First-principles data

ordered Sn0.25Si0.75 (R3m), lattice parameters set to GeSi3 values / GFN1-xTB (tight binding) (remark: without LO-TO splitting) / highest Γ-point phonon frequency 512 cm^-1
aurous bromide (P42/ncm), under biaxial strain of +1.6% in the (001) plane, other dimensions fixed / PBE+D3(BJ) (remark: without LO-TO splitting) / highest Γ-point phonon frequency 238 cm^-1
Ga5P2As2Sb (I-4m2) / MACE-MPA-0 (machine-learned potential) (remark: without LO-TO splitting) / highest Γ-point phonon frequency 337 cm^-1
B2NAs (P3m1), lattice parameters set to B2NP values / PET-OMat-S (machine-learned potential) (remark: without LO-TO splitting) / highest Γ-point phonon frequency 1000 cm^-1
LiFe2ZnAs2 (P4mm), +1% axial strain in the [001] direction / MACE-MPA-0 (machine-learned potential) (remark: without LO-TO splitting) / highest Γ-point phonon frequency 375 cm^-1
B1 magnesium monoxide, -1.5% (111) biaxial strain / PBEsol (remark: without LO-TO splitting) / highest Γ-point phonon frequency 418 cm^-1; vs observed: unstrained MgO (rocksalt, Fm-3m): highest zone-centre phonon 396 cm⁻¹ (single crystal, 300 K, infrared spectroscopic ellipsometry)
ordered YCl1.5Br1.5 (Pm) / PET-MAD-S 1.6 (machine-learned potential) (remark: without LO-TO splitting) / highest Γ-point phonon frequency 254 cm^-1
TiCu (P-6m2) / SevenNet-l3i5 (machine-learned potential) (remark: without LO-TO splitting) / highest Γ-point phonon frequency 178 cm^-1
In4Te2SeS (P3m1), -3% biaxial strain in the (0001) plane / PET-OMat-S+D3(BJ) (machine-learned potential) (remark: without LO-TO splitting) / highest Γ-point phonon frequency 253 cm^-1
La2SSe2 (P-6m2), -2.4% (10-10) biaxial strain / PET-MAD-S 1.6+D3(BJ) (machine-learned potential) (remark: without LO-TO splitting) / highest Γ-point phonon frequency 321 cm^-1
MoWS2Te2 (P-6m2), +0.75% (0001) biaxial strain / PBE+D3(BJ) (remark: without LO-TO splitting) / highest Γ-point phonon frequency 403 cm^-1
rock-salt lead monoselenide (Fm-3m) / PBE (remark: without LO-TO splitting) / highest Γ-point phonon frequency 32 cm^-1; vs observed: zone-centre TO phonon 44 cm⁻¹ (NaCl type, 77 K)